How well do first-principles methods describe CuHPO4 (R-3)?

Volume
- calculated, r2SCAN: 11.79 Å³/atom
- calculated, r2SCAN+U: 11.81 Å³/atom
- expt.: 11.81 Å³/atom (183 K, diffraction)